Computed values

With DFT (LDA), we obtain for a two-dimensional (2D) nanosheet of CdI2-type iron(II) iodide (number of layers: 1) a near-Fermi-level density of states (DOS, window half-width ≈ 0.2 eV) of 1.407 states/eV per atom, a spin polarization near EF of -99.78 % and a maximum site-projected spin moment of 3.416 μ_B.

With SevenNet-l3i5 (machine-learned potential), we obtain for a 1T-nickel ditelluride(101̄0) slab (No. 164) (film thickness 10.0 Å) a surface formation energy of 0.3 J m⁻².

With SevenNet-0+D3(BJ) (machine-learned potential), we obtain for the (110) surface of half-Heusler ScNiSb (F-43m) (6.4 Å film) a surface formation energy of 1.6 J m⁻².

As measured, Ti6BSi2 (P-62m) has a = 6.801, c = 3.338 Å (diffraction). With DFT-PBEsol, we obtain for Ti6BSi2 (P-62m) a cell length a of 6.728 Å, a c of 3.279 Å, a density of 4.576 g/cm³, an average nearest-neighbour interatomic distance of 2.479 Å and an average distance between Ti and its 2 nearest neighbours of 2.463 Å.